r2SCAN+SOC run on WBaAs₃ (space group C2/m), external pressure of 1.5 GPa finished: density of states within about 0.2 eV of the Fermi level = 0.350 states/eV per atom
HSE06 hybrid DFT run on L10 PdPt (space group P4/mmm) finished: density of states within about 0.4 eV of the Fermi level = 0.911 states/eV per atom, highest zone-centre vibration of the computed cell = 209.3 cm⁻¹
DFT (PBEsol) run on ordered Ba₀.₇₅Sr₀.₂₅O (space group Cmmm) finished: lowest optical phonon at the zone centre (negative if imaginary) = 47.84 cm⁻¹, mean electronic relative permittivity = 4.206, long-wavelength refractive index (mean over directions) = 2.051
HISS run on Heusler SnFe₂Ti, shear strain of +1.8% between the [001] and [110] directions finished: calculated band gap = 2.1 eV
r2SCAN0 run on chalcopyrite GaCuSe₂, external pressure of 2 GPa finished: calculated band gap = 2.4 eV; vs experimental value: GaCuSe2 (chalcopyrite, I-42d) at ambient pressure: band gap 1.73 eV (low temperature)
r2SCAN+D3(BJ)-ATM run on AuPtRuV (space group Pmmm), (100)-plane biaxial strain: -1.5% (remark: doubtful) finished: density of states within about 0.2 eV of the Fermi level = 0.756 states/eV per atom, mean Fermi velocity = 3.327 10⁵ m/s, spin polarisation near the Fermi level = 72.62 %, largest spin moment on one atom = 1.665 μB, energy relative to the unstrained cell = 6.477 meV/atom, mean in-plane stress, positive in tension = -4.892 GPa
DFT (PBEsol) run on ZnMg₂O₃ (space group I4/mmm), external pressure of 4 GPa finished: volume = 9 Å³/atom
HSE06 hybrid DFT run on ordered In₀.₅Ga₀.₂₅Al₀.₂₅P (space group P3m1), external pressure of 4 GPa finished: calculated band gap = 1.7 eV; vs experimental value: In0.5Ga0.25Al0.25P (alloy, F-43m) at ambient pressure: band gap 2.25 eV (disordered alloy, at direct-indirect crossover composition)
SCAN+rVV10 run on CdZn₃Mg₂Se₄Te₂ (space group Cm) (remark: doubtful: it includes the strain energy of another functional's geometry) finished: formation energy = -0.8 eV/atom
DFT-LDA run on Rh3P3I5Cl (space group P31m) finished: volume = 23 Å³/atom
r2SCAN meta-GGA run on ordered IrNiGe₀.₅Si₀.₅ (space group P4mm) finished: resistivity times mean free path, ρλ (along c) = 10.00 10⁻¹⁶ Ω m²
HSE06 hybrid DFT run on Ba2CrNbSO5 (space group I4mm) (remark: not the ground state) finished: calculated band gap = 2.4 eV
DFT (PBEsol) run on C11b AlCr₂, -1% axial strain in the [100] direction finished: lowest optical phonon at the zone centre (negative if imaginary) = 218.3 cm⁻¹
DFT-LDA run on ZnRhIrTa (space group I4̄m2), +0.75% axial strain in the [001] direction finished: volume = 14 Å³/atom
DFT (PBEsol) run on HgCd3S4 (space group P-4m2) finished: density = 5.533 g/cm³, mean distance to the nearest neighbour = 2.529 Å, lattice constant a = 4.139 Å, lattice constant c = 11.67 Å, mean distance from the Cd site to its 4 nearest neighbours = 2.527 Å
r2SCAN+rVV10 run on TiSTe (space group C2/m) finished: formation energy = -1.2 eV/atom
DFT (PBEsol) run on GdGa3O6 (space group R3), -1.2% uniaxial strain along [0001] finished: lowest optical phonon at the zone centre (negative if imaginary) = 123.8 cm⁻¹
DFT (PBEsol) run on 2H-SiC, +1.2% axial strain in the [11̄00] direction finished: energy relative to the unstrained cell = 2.103 meV/atom, uniaxial stress, positive in tension = 5.635 GPa
r2SCAN meta-GGA run on CuAgAu₂ (space group Cmmm) finished: density of states within about 0.2 eV of the Fermi level = 0.283 states/eV per atom, mean Fermi velocity = 11.50 10⁵ m/s, Drude plasma energy (mean over directions) = 8.275 eV, resistivity times mean free path, ρλ (mean over directions) = 9.234 10⁻¹⁶ Ω m²
HSE06 hybrid DFT run on Ag₂KPSe₄ (space group I4̄2m), keeping the KAg₂PS₄ lattice finished: calculated band gap = 1.8 eV
LAK run on Al₄Ni₃Pt (space group Im3̄m) finished: formation energy = -0.7 eV/atom
PBEsol+D3 run on SnCsO₆I (space group P312) finished: mean electron effective mass = 0.62 m_e
r2SCAN meta-GGA run on wolframite-type VInO₄ (space group P2/c) finished: volume = 11 Å³/atom; vs experimental value: VInO4 (Cmcm): volume 13.53 Å³/atom (diffraction)
DFT (PBEsol) run on SnInAu₈Pd₂ (space group P1̄) finished: longitudinal speed of sound in a polycrystal = 3.419 km/s, transverse speed of sound in a polycrystal = 1.275 km/s, elastic Debye temperature = 166.9 K
r2SCAN meta-GGA run on Sr4GeSe5 (space group I4), on the lattice of Ca4GeSe5 (remark: without LO-TO splitting) finished: highest zone-center phonon frequency = 207 cm-1
MACE-MPA-0 (machine-learned potential) run on Ge2Al3GaO8 (space group P1) finished: transverse speed of sound in a polycrystal = 2.991 km/s, elastic Debye temperature = 404.1 K
optB86b-vdW run on RuMn₂Si (space group Pmmm) (remark: doubtful) finished: net magnetic moment = 0.5 μB/atom
r2SCAN meta-GGA run on GaAgMg₂Se₄ (space group I4̄2m), shear strain of +3.38% between the [100] and [001] directions finished: static dielectric constant = 8
r2SCAN meta-GGA run on Fe2CoIr6 (space group P-31m), +4.5% biaxial strain in the (0001) plane finished: density of states within about 0.2 eV of the Fermi level = 0.887 states/eV per atom, spin polarisation near the Fermi level = -4.04 %, largest spin moment on one atom = 3.244 μB, energy relative to the unstrained cell = 95.72 meV/atom, mean in-plane stress, positive in tension = 22.40 GPa
MACE-MPA-0 (machine-learned potential) run on Al₂CdBa₂O₆ (space group C2/m) finished: volume = 16 Å³/atom
r2SCAN meta-GGA run on ordered AlAs₀.₂Sb₀.₈ (space group R3m), -2.4% biaxial strain parallel to (0001), zero out-of-plane strain finished: calculated band gap = 0.9 eV
r2SCAN+rVV10 run on HfWS2Se2 (space group C2/m) finished: density = 7.597 g/cm³, mean distance to the nearest neighbour = 2.494 Å, lattice constant a = 13.58 Å, lattice constant b = 3.475 Å, lattice constant c = 6.018 Å, β of the conventional cell = 115.9 °